Simulation summary

With DFT-LDA, we obtain for rhombohedral HfNI in R-3m a hole mass (harmonic mean over directions) of 0.523 m_e.
With PET-OMAD-S (machine-learned potential), we obtain for trigonal Ga<sub>3</sub>PAsSb in P3m1 a lowest optical phonon at the zone centre (negative if imaginary) of 46.51 cm⁻¹.
With rev-vdW-DF2, we obtain for tetragonal WSi<sub>2</sub> in I4/mmm a volume of 13.7 Å³ per atom. Measurements on it find a volume of 13.48 Å³/atom (diffraction).
Calculations on orthorhombic WMo<sub>2</sub>Si<sub>6</sub> (001) in C222 (slab thickness = 19.7 Å) with DFT (PBEsol) yield a work function of 4.22 eV.
With DFT (r2SCAN), we obtain for Si-I a shear modulus (Hill average) of 68.21 GPa, a Young's modulus (Hill average) of 165.9 GPa, an elastic constant C11 of 167.7 GPa, an elastic constant C12 of 62.48 GPa, an elastic constant C44 of 81.16 GPa and a Poisson's ratio (Hill average) of 0.216. Measurements on Si (Fd-3m) find a shear modulus of 65.97 GPa (298 K, quasi-isotropic), a Young's modulus of 162 GPa, a C11 of 165.7 GPa (single crystal, 293 K, ultrasonic), a C12 of 63.9 GPa (diamond, single crystal, pure), a C44 of 80 GPa (single crystal, 300 K) and a Poisson's ratio of 0.23 (substrate, approximate).
Calculations on Al2InGa3N6 in C2/m with DFT (PBE) (remark: doubtful) yield an electron effective mass of 0.28 electron masses.
With DFT (PBE), we obtain for orthorhombic ZrTiSi<sub>2</sub> (100) in Pmn2<sub>1</sub> (slab thickness = 5.6 Å) a work function of 3.87 eV.
Calculations on a neutral Te-site vacancy (site 2 of 2) in monoclinic ThTe<sub>2</sub>I<sub>2</sub> in C2/m (30-atom simulation cell) with rVV10 yield a calculated widest gap near the Fermi level of 0.658 eV and a calculated gap between filled and empty levels of 0.658 eV.